Calculated properties

AlInPSb in P3m1, trigonal ((10-10) biaxial strain, ε = -0.8%) was studied in SevenNet-l3i5 (machine-learned potential), where its mean atomic volume equals 27.6 Å³ per atom.
Zr6TiTe2 in P-62m was studied in MACE-MPA-0 (machine-learned potential), where its mean atomic volume equals 21.9 Å³ per atom.
ZrAl2SrO6 in P4/mmm, tetragonal (at 3 gigapascals) was studied in rigid-ion Morse (force field), where its mean atomic volume equals 10.0 Å³ per atom.
Within PBE+D3(BJ), SnHfS2Se2 in P3m1, trigonal ((0001) biaxial strain, ε = -1.5%) is found to have a mean atomic volume of 23.2 Å³ per atom.
Within LDA, C15 yttrium dialuminide is found to have a mean atomic volume of 19.3 Å³ per atom.
Within r2SCAN, BST 50/50 in P4mm, tetragonal ((001) biaxial strain, ε = +0.8%) is found to have a mean atomic volume of 12.5 Å³ per atom.
Within r2SCAN, delafossite CuTaN2 in R-3m (+0.8% biaxial strain in the (10-10) plane) is found to have a mean atomic volume of 12.6 Å³ per atom. Measurements on unstrained CuTaN2 (R-3m) find a volume of 12.38 Å³/atom (293 K, diffraction).
SiPN3 in Amm2, orthorhombic was studied in PET-OMat-S (machine-learned potential), where its mean atomic volume equals 11.0 Å³ per atom.
PdFePt2Ni4 in Pmmm was studied in PET-OMat-S (machine-learned potential), where its mean atomic volume equals 12.8 Å³ per atom.
Within PET-OMat-S (machine-learned potential), TiHfN2 in P4/mmm, tetragonal (at 2 gigapascals) is found to have a mean atomic volume of 10.7 Å³ per atom.
Within PET-OMAD-S+D3(BJ) (machine-learned potential), MoWS2Se2 in P3m1, trigonal (-1% [11-20] uniaxial strain) is found to have a mean atomic volume of 17.4 Å³ per atom.
Within SevenNet-0 (machine-learned potential), cubic perovskite rubidium trifluorozincate in Pm-3m, cubic is found to have a mean atomic volume of 14.7 Å³ per atom. In experiments on RbZnF3 (P63/mmc), the volume is 14.50 Å³/atom (diffraction).
SnHgPb4Te6 in P-3m1, trigonal was studied in PBE, where its mean atomic volume equals 33.9 Å³ per atom.
W4TaGeSi9 in I4mm, tetragonal ((001) biaxial strain, ε = -1%) was studied in PET-OMAD-S (machine-learned potential), where its mean atomic volume equals 13.5 Å³ per atom.
Within PET-OMat-S (machine-learned potential), SnSiGe2 in P31m, trigonal ((0001) biaxial strain, ε = +3%) is found to have a mean atomic volume of 27.3 Å³ per atom.
Within EAM (force field), Ag2Cu3 in R-3m is found to have a mean atomic volume of 14.4 Å³ per atom.
Within PBE, Bi2Sn2Ni3 in Cm, monoclinic is found to have a mean atomic volume of 20.2 Å³ per atom.
HfY2O5 in Cmcm, orthorhombic was studied in PBE, where its mean atomic volume equals 15.7 Å³ per atom.
rutile NbO2 in P42/mnm (at 2 GPa) was studied in PBE, where its mean atomic volume equals 12.2 Å³ per atom. In the lab, NbO2 (I41/a) at ambient pressure shows a volume of 11.72 Å³/atom (diffraction).
Within LDA, Ti3ZrSi4 in Pmmm, orthorhombic is found to have a mean atomic volume of 14.6 Å³ per atom.
niobium monophosphide in P-6m2, hexagonal ((0001) biaxial strain, ε = +1%) was studied in PBE, where its mean atomic volume equals 16.3 Å³ per atom.
Y-124 (Y124) was studied in MACE-MPA-0 (machine-learned potential), where its mean atomic volume equals 14.0 Å³ per atom. In the lab, it shows a volume of 13.47 Å³/atom (diffraction).
Within PBEsol, CrTa4C5 in R-3m, rhombohedral ((10-10) biaxial strain, ε = -1%) is found to have a mean atomic volume of 10.4 Å³ per atom.
MoW3Se3Te5 in Pm, monoclinic (+0.8% [010] uniaxial strain) was studied in r2SCAN+D3(BJ), where its mean atomic volume equals 24.2 Å³ per atom.
Within PBEsol, CrAl3O6 in R3 is found to have a mean atomic volume of 8.8 Å³ per atom.
HfSSe in P-3m1, trigonal was studied in rev-vdW-DF2, where its mean atomic volume equals 23.4 Å³ per atom.
ZnMgNa2 in P63/mmc, hexagonal was studied in LDA, where its mean atomic volume equals 23.6 Å³ per atom.
Within PBE, AlGaPSb in R3m, rhombohedral ((0001) biaxial strain, ε = +1%) is found to have a mean atomic volume of 25.5 Å³ per atom.
Within PBEsol, VTiSi4 in Amm2, orthorhombic ((001) biaxial strain, ε = +2.4%) is found to have a mean atomic volume of 13.7 Å³ per atom.
TaWO4 in I-4m2, tetragonal (12 GPa, relaxed from the F222 structure) was studied in PBE, where its mean atomic volume equals 10.7 Å³ per atom.
Au4Ge3 in R-3m, rhombohedral was studied in PBE+D3(BJ), where its mean atomic volume equals 18.5 Å³ per atom.
Within PET-OMAD-S (machine-learned potential), GeSiO4 in P-6m2, hexagonal (at 8 gigapascals) is found to have a mean atomic volume of 17.9 Å³ per atom.